DFT-HSE06 predicts that PbBeGeO4 in I-4 (remark: without LO-TO splitting) has a highest zone-center phonon frequency of 852 cm-1.
r2SCAN+rVV10 gives HfS2 in #227 (remark: without LO-TO splitting) a highest zone-center phonon frequency of 339 cm-1. In experiments on HfS2 (1T, P-3m1), the highest zone-centre phonon is 337.4 cm⁻¹ (single crystal, 300 K, Raman scattering).
r2SCAN+rVV10 predicts that Cs2Pd3S4 in #69 (remark: without LO-TO splitting) has a highest zone-center phonon frequency of 358 cm-1.
DFT-r2SCAN predicts that Zn2Si2O3(PO4)2 in #1 (remark: without LO-TO splitting) has a highest zone-center phonon frequency of 1234 cm-1.
DFT-r2SCAN predicts that Al2WO6 in #162 (remark: without LO-TO splitting) has a highest zone-center phonon frequency of 879 cm-1.
r2SCAN+rVV10 predicts that HfSiO4 in I41/amd (remark: without LO-TO splitting) has a highest zone-center phonon frequency of 1033 cm-1. As measured, it has a highest zone-centre phonon of 1018 cm⁻¹ (Raman spectroscopy).
DFT-r2SCAN gives Sc2(CN2)3 in #167 (remark: without LO-TO splitting) a highest zone-center phonon frequency of 2275 cm-1.
r2SCAN+rVV10 gives molybdenite (MoS2) in #194 (remark: without LO-TO splitting) a highest zone-center phonon frequency of 474 cm-1. When MoS2 (P63/mmc) is measured, the highest zone-centre phonon is 470 cm⁻¹ (300 K, infrared reflectivity).
r2SCAN+rVV10 predicts that HgVO3 in P-1 (remark: without LO-TO splitting) has a highest zone-center phonon frequency of 995 cm-1.
DFT-HSE06 gives LiLuO2 in #166 (remark: without LO-TO splitting) a highest zone-center phonon frequency of 524 cm-1.
DFT-r2SCAN gives alpha-SrTa2O6 (remark: without LO-TO splitting) a highest zone-center phonon frequency of 911 cm-1.
r2SCAN+rVV10 predicts that BiSeBr in #62 (remark: without LO-TO splitting) has a highest zone-center phonon frequency of 187 cm-1. In experiments on BiSeBr (Pnma), the highest zone-centre phonon is 180 cm⁻¹ (film, Raman).
DFT-r2SCAN gives CdAs2O6 in #162 (remark: without LO-TO splitting) a highest zone-center phonon frequency of 753 cm-1.
r2SCAN+D4 gives Ga3AsO6 in #147 (remark: without LO-TO splitting) a highest zone-center phonon frequency of 782 cm-1.
r2SCAN+rVV10 predicts that Sn3S2Br2 in C2/m (remark: without LO-TO splitting) has a highest zone-center phonon frequency of 266 cm-1.
DFT-r2SCAN gives HoScO3 in Pnma (remark: without LO-TO splitting) a highest zone-center phonon frequency of 671 cm-1.
r2SCAN+D4 gives BiSeCl in #12 (remark: without LO-TO splitting) a highest zone-center phonon frequency of 190 cm-1.
DFT-r2SCAN predicts that Be2GeO4 in R-3 (remark: without LO-TO splitting) has a highest zone-center phonon frequency of 954 cm-1.
DFT-r2SCAN gives CaBrCl in P4/nmm (remark: without LO-TO splitting) a highest zone-center phonon frequency of 247 cm-1.
r2SCAN+rVV10 gives Zr2O3(CNO)2 in #2 (remark: without LO-TO splitting) a highest zone-center phonon frequency of 2265 cm-1.
DFT-r2SCAN gives Tl3CuSn2S6 in #173 (remark: without LO-TO splitting) a highest zone-center phonon frequency of 310 cm-1.
DFT-r2SCAN gives BaPb2IF5 in P4/nmm (remark: without LO-TO splitting) a highest zone-center phonon frequency of 372 cm-1.
DFT-r2SCAN gives Li4Al3Ge3O12I sodalite (remark: without LO-TO splitting) a highest zone-center phonon frequency of 919 cm-1.
r2SCAN+rVV10 predicts that Rb2BiSbTe4 in #10 (remark: without LO-TO splitting) has a highest zone-center phonon frequency of 145 cm-1.
r2SCAN+rVV10 predicts that BeB2Te4 in #82 (remark: without LO-TO splitting) has a highest zone-center phonon frequency of 564 cm-1.
DFT-r2SCAN gives TlPt3O4 in #225 (remark: without LO-TO splitting) a highest zone-center phonon frequency of 636 cm-1.
DFT-r2SCAN predicts that KNO in #14 (remark: without LO-TO splitting) has a highest zone-center phonon frequency of 1360 cm-1.
DFT-r2SCAN gives LiAgMoO4 in #74 (remark: without LO-TO splitting) a highest zone-center phonon frequency of 876 cm-1.
DFT-r2SCAN predicts that NaGa(SO4)2 in C2/m (remark: without LO-TO splitting) has a highest zone-center phonon frequency of 1315 cm-1.
r2SCAN+rVV10 gives IrNbO2Cl4 in #12 (remark: without LO-TO splitting) a highest zone-center phonon frequency of 935 cm-1.
DFT-r2SCAN predicts that FeAsTe in P21/c (remark: without LO-TO splitting) has a highest zone-center phonon frequency of 324 cm-1.
DFT-r2SCAN gives Cs2CaHfO4 in #82 (remark: without LO-TO splitting) a highest zone-center phonon frequency of 752 cm-1.